Computed values

HSE03 run on BiRhBr6, neutral Bi vacancy (V_Bi) in a sheet, calculated in a cell of 32 atoms finished: EA = 6.69 eV
GGA-PBEsol run on Hf2Al [No. 194] finished: incompressibility = 119 GPa
LDA run on ScGa2Al3N6 [No. 156] finished: calculated maximum bandgap in the neighbourhood of the Fermi energy = 2.679 eV, calculated ε(lowest unoccupied) − ε(highest occupied) = 2.679 eV
LDA run on YZn6Ga2 [No. 123], La at the Y position (La_Y), 1 of 4 replaced (remark: doubtful: it includes the strain energy of another functional's geometry) finished: substitution energy = -0.12 eV
HSE run on In4Al3AsSb6 [No. 8] finished: calculated maximum bandgap in the neighbourhood of the Fermi energy = 0.921 eV, calculated ε(lowest unoccupied) − ε(highest occupied) = 0.921 eV
DSH run on K2RuO2F4 [C2/m] finished: calculated maximum bandgap in the neighbourhood of the Fermi energy = 6.156 eV, calculated ε(lowest unoccupied) − ε(highest occupied) = 6.156 eV
HSE06+D3(BJ) run on ordered TiSnS0.5Se3.5 [No. 1], neutral Se vacancy (V_Se) (site 4 of 5), calculated in a cell of 36 atoms finished: average DOS within approximately ±0.4 eV of the Fermi level = 0.150 states/eV per atom
BEEF-vdW run on ScMoNi6 [No. 25], Mn at the Mo position (Mn_Mo), 1 of 4 replaced finished: average DOS within approximately ±0.4 eV of the Fermi level = 0.892 states/eV per atom, spin polarization around the Fermi energy = -0.44 %, net spin magnetization integrated over the cell = 4.347 μ_B, maximum spin magnetic moment on a single atom = 3.312 μ_B
HSE run on Sc4BiTe2Se [No. 10] finished: average DOS within approximately ±0.4 eV of the Fermi level = 0.450 states/eV per atom
HSE run on BaSr2Si3O9 [No. 160] finished: E_f = -2.91 eV atom⁻¹
HSE run on AlSiO3 [No. 162] finished: cell length a = 4.708 Å, unit-cell edge length c = 5.590 Å, D_calc = 3.190 g/cm^3, avg. NN distance r_NN = 1.706 Å, mean nearest-neighbour distance of O = 1.659 Å
r²SCAN run on zinc-blende BeSe [F-43m], Te substituting for Be, 1 in 27 (remark: doubtful) finished: substitution energy = 5.56 eV
LDA run on In2HgTe2 [P-1], neutral Te interstitial, 30-atom cell (remark: doubtful: a label or description may not fit the structure that was computed) finished: average DOS within approximately ±0.4 eV of the Fermi level = 0.345 states/eV per atom
HSE run on La4PtSeS2 [No. 10], I at the Se position (I_Se), 1 of 4 replaced finished: substitution energy = 2.07 eV
HSE run on Sc4Ir3Ni [No. 139], Ru at the Ir position (Ru_Ir) (site 1 of 2), 1 of 12 replaced finished: average DOS within approximately ±0.4 eV of the Fermi level = 0.301 states/eV per atom
GGA-PBEsol run on D019 Fe3Sn [P63/mmc], Cr substituting for Fe, 1 in 18 finished: average DOS within approximately ±0.4 eV of the Fermi level = 0.782 states/eV per atom, spin polarization around the Fermi energy = -14.81 %, net spin magnetization integrated over the cell = 37.76 μ_B, maximum spin magnetic moment on a single atom = 2.295 μ_B
PET-OMAD-S+D3(BJ) (machine-learned potential) run on Ca2MnRe3O16 [Cm] finished: v_t (polycrystal) = 1.753 km s⁻¹, θ_D from the mean sound velocity = 234.8 K
LDA run on SiBiTe3 [No. 162] finished: calculated energy gap = 0.65 eV [measured: SiBiTe3 (R-3): band gap = 0.25 eV (infrared absorption edge)]
GGA-PBEsol run on Rb2VCl5Br [No. 107] finished: average DOS within approximately ±0.4 eV of the Fermi level = 0.444 states/eV per atom, spin polarization around the Fermi energy = 99.28 %, maximum spin magnetic moment on a single atom = 0.971 μ_B
SOGGA run on WRh3 [No. 12], neutral N interstitial (N_i), calculated in a cell of 32 atoms finished: average DOS within approximately ±0.4 eV of the Fermi level = 0.769 states/eV per atom
HSE run on RhNiCu2(010) surface [No. 12], t_film = 3.8 Å finished: net spin moment = 0.49 Bohr magnetons per atom
HSE run on L12 AuCu3 [Pm-3m] finished: average DOS within approximately ±0.4 eV of the Fermi level = 0.237 states/eV per atom
r²SCAN+D3(BJ) run on Sb2SSeTe [No. 1], neutral Te vacancy (V_Te) (site 1 of 3), 30-atom cell, μ_i = μ_i(pure element) finished: formation energy E_f = 0.97 eV
BLYP run on Zr6NO [No. 148], neutral O vacancy (V_O), calculated in a cell of 32 atoms finished: average DOS within approximately ±0.4 eV of the Fermi level = 0.791 states/eV per atom
PET-OMat-S (machine-learned potential) run on RbAgZnS2 [No. 67], neutral Zn vacancy (V_Zn), 40-atom cell, μ_i = μ_i(pure element) finished: formation energy E_f = 3.03 eV
optB86b-vdW run on L12 VPd3(111) surface, t_film = 11.1 Å (remark: doubtful: it includes the strain energy of another functional's geometry) finished: surface energy = 1.93 J m-2
r²SCAN+rVV10 run on RuPdGaAl [No. 47], neutral Pd vacancy (V_Pd), calculated in a cell of 32 atoms finished: average DOS within approximately ±0.4 eV of the Fermi level = 0.263 states/eV per atom
GGA-PBEsol run on Co5Sn7 [No. 107], Ru at the Co position (Ru_Co) (9-fold site), 1 of 15 replaced finished: substitution energy = 0.18 eV
AM05 run on RbCa2Cl5 [No. 71], neutral O interstitial (O_i), 32-atom cell, μ_i = μ_i(pure element) (remark: doubtful: it includes the strain energy of another functional's geometry) finished: formation energy E_f = 0.71 eV
LDA run on VNICl3, S at the Cl position (S_Cl) (site 3 of 3) in a sheet, 5.56% S substitution (remark: doubtful) finished: valence band maximum below the vacuum level = 6.42 eV
PBEsol+U run on NpOSe(100) surface [No. 129], t_film = 9.5 Å finished: EA = 4.78 eV
r²SCAN run on Ba3Mg2Cu2Sb4 [No. 164], La at the Ba position (La_Ba) (12-fold site), 1 of 12 replaced (remark: doubtful) finished: net spin magnetization integrated over the cell = 0.332 μ_B, maximum spin magnetic moment on a single atom = 0.065 μ_B